## NbCo2 (Immm)
vdW-DF-cx results
ρ$_{calc}$: 9.25 g/cm³
energy above the lowest-energy combination of other phases: 184 meV/atom
DOS(E$_{F}$): 1.37 per eV per atom

## Mn$_{2}$ZnSn (No. 63), (001) slab
r2SCAN+rVV10 results
surface energy per unit area: 1.13 J/m²

## monoclinic WO2 (P21/c), no spin
r2SCAN meta-GGA results
formation enthalpy: -1.90 eV/atom
observed: WO2 (P21/c): formation enthalpy -589.9 kJ/mol (298 K)

## 1T-GeS$_{2}$ (No. 164)
r2SCAN+rVV10 results
ρ$_{calc}$: 3.82 g/cm³
cohesive energy per atom: 3.69 eV/atom
observed: GeS2 (orthorhombic, Fdd2): density 3.01 g/cm³ (298 K); GeS2 (phase not stated): cohesive energy 3.63 eV per atom (heats of formation)

## FeCrO$_{3}$ (No. 148)
r2SCAN+U results
maximum local moment m$_{max}$: 4.00 μB
magnetization: 0.66 T
E(lowest non-FM order) − E(FM): -163 meV per magnetic atom

## V$_{2}$CuSn (No. 131)
r2SCAN meta-GGA results
formation enthalpy: -0.04 eV/atom

## In$_{2}$Se$_{3}$ (No. 160)
HSE06 hybrid DFT results
calculated direct band gap: 1.51 eV
calculated SOC-corrected band gap: 1.29 eV
observed: band gap 1.42 eV (alpha, 3R rhombohedral, single crystal, UV-vis absorption), band gap 1.25 eV (alpha (3R), rhombohedral layered, 300 K, scanning tunnelling spectroscopy)

## Ag$_{2}$Pt$_{3}$S$_{4}$ (No. 14)
r2SCAN+rVV10 results
mean atomic volume: 18.1 Å^3/atom

## CrRhPt2 (P4/mmm)
r2SCAN meta-GGA results
remark: the magnetic order is undecided
magnetization M: 0.59 μB per atom

## Ca2Ru2O7 (Fd-3m), (311) surface
r2SCAN meta-GGA results
remark: may be polar
surface energy per unit area: 1.49 J/m²

## CoRh2 (P42/mnm)
r2SCAN meta-GGA results
mean atomic volume: 13.3 Å^3/atom

## Cu$_{2}$HgBeO$_{5}$ (No. 63)
r2SCAN+rVV10 results
mean atomic volume: 10.7 Å^3/atom

## HgTaF$_{6}$ (No. 2)
rev-vdW-DF2 results
mean atomic volume: 18.2 Å^3/atom

## YZr$_{2}$Te$_{3}$ (No. 25)
r2SCAN+rVV10 results
mean atomic volume: 25.6 Å^3/atom

## MgZnBe4N4 (P2/m)
r2SCANh results
calculated direct band gap: 5.18 eV
ρ$_{calc}$: 3.99 g/cm³
energy above the lowest-energy combination of other phases: 39 meV/atom

## V$_{8}$Cr$_{4}$CoNi$_{3}$ (No. 65)
r2SCAN meta-GGA results
mean atomic volume: 12.3 Å^3/atom

## BiVO$_{4}$ (No. 152)
r2SCAN meta-GGA results
ρ$_{calc}$: 5.55 g/cm³
cohesive energy per atom: 5.04 eV/atom
observed: BiVO4 (pucherite, Pbcn): density 6.57 g/cm³

## Nb$_{2}$V$_{4}$InSn (No. 123), (112) slab
r2SCAN meta-GGA results
work function: 4.57 eV

## Be(SCN)2 (P3m1)
HSE06 hybrid DFT results
calculated direct band gap: 1.37 eV

## GaNaTe2 (No. 140)
r2SCAN meta-GGA results
ρ$_{calc}$: 4.96 g/cm³
energy above the lowest-energy combination of other phases: 8 meV/atom
cohesive energy per atom: 2.83 eV/atom

## Ba2NiGe2P5 (P-1)
r2SCAN meta-GGA results
ρ$_{calc}$: 4.43 g/cm³
energy above the lowest-energy combination of other phases: 82 meV/atom
cohesive energy per atom: 3.99 eV/atom
DOS(E$_{F}$): 0.26 per eV per atom

## LaSc$_{2}$NbS$_{6}$ (No. 146)
r2SCAN+rVV10 results
mean atomic volume: 21.6 Å^3/atom

## FeCo4 (I4/m)
r2SCAN meta-GGA results
magnetization μ_0M (r2SCAN): 2.20 T
anisotropy field μ0H_A (self-consistent r2SCAN): 0.3 T
(BH)max upper limit (r2SCAN, self-consistent): 500 kJ/m³
hardness parameter κ from self-consistent r2SCAN calculations: 0.28

## InMoO (No. 147)
r2SCAN meta-GGA results
ρ$_{calc}$: 7.57 g/cm³
energy above the lowest-energy combination of other phases: 69 meV/atom
cohesive energy per atom: 4.63 eV/atom
DOS(E$_{F}$): 0.31 per eV per atom

## TiV$_{2}$In (No. 225), (100) slab
r2SCAN meta-GGA results
surface energy per unit area: 1.80 J/m²

## Cu$_{3}$NiO$_{5}$ (No. 2)
r2SCAN+U results
ρ$_{calc}$: 5.91 g/cm³
energy above the lowest-energy combination of other phases: 88 meV/atom
DOS(E$_{F}$): 0.22 per eV per atom

## Na2Ca4Ni3ScO12 (C2)
r2SCAN meta-GGA results
formation enthalpy: -2.25 eV/atom

## CsZr$_{3}$F$_{13}$ (No. 186), (0001) slab
r2SCAN meta-GGA results
surface energy per unit area: 0.14 J/m²

## Pd$_{3}$In (No. 194)
r2SCAN meta-GGA results
shear modulus: 42 GPa
Young's modulus: 115 GPa

## PF$_{3}$ (No. 173)
derived from diffusion Monte Carlo on cohesion (with LDA's fixed nodes) and from the RPA on formation and cohesion (on r2SCAN's orbitals) results
RPA underestimate of E$_{coh}$: 0.23 eV/atom

## Mg2PtAu (Fm-3m)
r2SCAN meta-GGA results
ρ$_{calc}$: 11.13 g/cm³
energy above the lowest-energy combination of other phases: 23 meV/atom
cohesive energy per atom: 3.87 eV/atom
DOS(E$_{F}$): 0.28 per eV per atom

## Si$_{2}$Sb$_{2}$Te (No. 187)
r2SCAN+rVV10 results
ρ$_{calc}$: 5.38 g/cm³
energy above the lowest-energy combination of other phases: 270 meV/atom
cohesive energy per atom: 3.32 eV/atom
DOS(E$_{F}$): 0.33 per eV per atom